Calculated properties

- Cs2 Mg2 O12 W3 in P213, cubic: HSE06 V/N 17 Å³ per atom [measured: volume = 16.94 Å³/atom (296 K, diffraction)]
- Cu1 Fe1 Ga1 in P4/nmm, tetragonal: r²SCAN V/N 12 Å³ per atom
- Li2CdIn in F-43m: r²SCAN V/N 19 Å³ per atom
- Si1 Ta1 Zr1 in I4/mmm, tetragonal: GGA-PBEsol V/N 18 Å³ per atom
- Hf3 S8 Sr2 in C2/m, monoclinic: r²SCAN V/N 26 Å³ per atom
- Bi1 In1 Te1 in P-3m1, trigonal: r²SCAN+rVV10 V/N 37 Å³ per atom
- Ag2 Ge1 Hg1 Se1 Te3 in Cm, monoclinic: HSE06+D3 V/N 29 Å³ per atom
- Ge1 O1 Sm1 in R-3m, rhombohedral: r²SCAN V/N 19 Å³ per atom
- Ba3 O9 Se2 in P63/mmc, hexagonal: r²SCAN V/N 14 Å³ per atom
- orthorhombic BiSbSe3 in Pnma: r²SCAN+rVV10 V/N 28 Å³ per atom
- In23 Se28 in Cm, monoclinic: r²SCAN+rVV10 V/N 26 Å³ per atom
- Ca4Zr4Ge7O25(CO3) in P1, no spin: r²SCAN V/N 13 Å³ per atom
- Ca3 Fe1 O12 Sc1 Si3 in Ia-3, cubic: r²SCAN+U V/N 11 Å³ per atom
- K2 O4 U1 in I4/mmm, tetragonal: HSE06 V/N 18 Å³ per atom [measured: volume = 17.62 Å³/atom (diffraction)]
- In1 Li1 Pt1 in P-6m2, hexagonal: r²SCAN V/N 16 Å³ per atom
- Ni2MnTe3 in P21/m: r²SCAN V/N 23 Å³ per atom
- As4 Se4 in P21/c, monoclinic: r²SCAN+D4 V/N 27 Å³ per atom [measured: volume = 26.61 Å³/atom (diffraction)]
- Rh6 Sb4 Tl1 in P-6m2, hexagonal: r²SCAN V/N 18 Å³ per atom
- Ca1 Ge1 O5 Sn1 in P-1, triclinic: HSE06 V/N 13 Å³ per atom
- Gd2Ni2Sn in Immm: r²SCAN+rVV10 V/N 20 Å³ per atom
- Au2 Gd1 in I4/mmm, tetragonal: r²SCAN V/N 21 Å³ per atom
- Ge1 Ru1 Sr1 in P4/nmm, tetragonal: r²SCAN V/N 23 Å³ per atom
- Pb16Zr12Ti3RuO48 in P1: r²SCAN V/N 14 Å³ per atom
- Mn4 Si7 in P-4c2, tetragonal: r²SCAN V/N 12 Å³ per atom [measured: volume = 12.12 Å³/atom (diffraction)]
- MgCl6 in P-1: r²SCAN+rVV10 V/N 24 Å³ per atom
- Ga2 Se5 in C2, monoclinic: r²SCAN+rVV10 V/N 25 Å³ per atom
- N3 Sc3 Zr1 in I-43m, cubic: r²SCAN V/N 13 Å³ per atom
- BaLu2Te4 in Pnma: r²SCAN+rVV10 V/N 34 Å³ per atom [measured: volume = 33.78 Å³/atom (293 K, diffraction)]
- In1 Na1 Se2 in R-3m, rhombohedral, without spin polarization: r²SCAN+rVV10 V/N 24 Å³ per atom [measured: In1 Na1 Se2 (R-3m): volume = 23.79 Å³/atom (diffraction)]
- C1 Gd2 in R-3m, rhombohedral: r²SCAN+rVV10 V/N 23 Å³ per atom
- YGaN2 in Pmc21: HSE06 V/N 14 Å³ per atom
- La2Sn2O7 in Fd-3m: r²SCAN V/N 14 Å³ per atom